We ran PET-MAD-S 1.6 (machine-learned potential) on ordered Hf0.5Zr0.5N (P4/nmm, No. 129) and found that its E_form is -1.95 eV atom⁻¹.

In experiments on LiTaO3 (rhombohedral, R3c), the formation enthalpy is -1416 kJ/mol (powder, 298 K, oxide melt solution calorimetry with thermochemical cycle). We ran WC on LiTaO3 (Pnma, No. 62) (remark: doubtful: it includes the strain energy of another functional's geometry) and found that its E_form is -2.75 eV atom⁻¹.

Measurements on WO3 (monoclinic, P21/c) find a formation enthalpy of -842.7 kJ/mol (298 K). When tetragonal WO3 (P4/ncc) is calculated with PBE, the E_form is -2.16 eV atom⁻¹.

When LaCoCuSi2 (I-4m2, No. 119) is calculated with r²SCAN (remark: doubtful: it includes the strain energy of another functional's geometry), the E_form is -0.59 eV atom⁻¹.

We ran LAK on BeZn4Te5 (I-4m2, No. 119) (remark: doubtful: it includes the strain energy of another functional's geometry) and found that its E_form is -0.55 eV atom⁻¹.

When W2MoSi6 (C2/m) is calculated with PET-OMat-S (machine-learned potential), the E_form is -0.38 eV atom⁻¹.

We ran WC on K4LiF5 (R-3m) and found that its E_form is -2.81 eV atom⁻¹.

In the lab, AgGaS2 (I-42d) shows a formation enthalpy of -302.8 kJ/mol (298 K, EMF). We ran LAK on AgGaS2 (Pmn21) (remark: doubtful: it includes the strain energy of another functional's geometry) and found that its E_form is -0.63 eV atom⁻¹.

When Cu2Cd3Sn3O8 (P4mm, No. 99) is calculated with optB88-vdW (remark: doubtful: it includes the strain energy of another functional's geometry), the E_form is -0.97 eV atom⁻¹.

We ran r²SCAN on HfSi4C3Ge2 (R3m, No. 160) (remark: doubtful: it includes the strain energy of another functional's geometry) and found that its E_form is 0.06 eV atom⁻¹.

We ran rSCAN on PtMoTe4 (P2/m, No. 10) (remark: doubtful: it includes the strain energy of another functional's geometry) and found that its E_form is -0.16 eV atom⁻¹.

When HfSnO4 (P2_1/m, No. 11) is calculated with PBE, the E_form is -2.52 eV atom⁻¹.

When HfGeSi2O8 (I-4m2, No. 119) is calculated with LAK, the E_form is -2.76 eV atom⁻¹.

We ran PET-OMAD-S (machine-learned potential) on ordered CdSnAs0.5P1.5 (Pc, No. 7) and found that its E_form is -0.06 eV atom⁻¹.

We ran PBE+U on SrYFe2O5 (I4/mmm, No. 139) and found that its E_form is -2.59 eV atom⁻¹.

When ZrMoCN (R3m, No. 160) is calculated with PET-OMAD-S (machine-learned potential), the E_form is -0.85 eV atom⁻¹.

We ran PBE on HfFe2 (Fd-3m, No. 227) (remark: doubtful: it includes the strain energy of another functional's geometry) and found that its E_form is -0.33 eV atom⁻¹.

We ran MACE-MPA-0+D3(BJ) (machine-learned potential) on CsCuH2O2 (C2) and found that its E_form is -1.08 eV atom⁻¹.

We ran MS2 on Mn6InSb (P-6m2, No. 187) (FM spin arrangement) (remark: doubtful: it includes the strain energy of another functional's geometry) and found that its E_form is 0.07 eV atom⁻¹.

We ran PBEsol on Ti2MoRu (P4/mmm) and found that its E_form is -0.42 eV atom⁻¹.

We ran PBEsol on TiHf2VSi4 (Pmmm, No. 47) and found that its E_form is -0.47 eV atom⁻¹.

We ran r²SCAN on YScAl2O6 (I-42m, No. 121) and found that its E_form is -3.50 eV atom⁻¹.

When MoTiN2 (C2) is calculated with PET-OMat-S (machine-learned potential), the E_form is -1.00 eV atom⁻¹.

We ran LDA on ordered ScIn0.5Ga0.5S3 (P-6m2, No. 187) and found that its E_form is -1.28 eV atom⁻¹.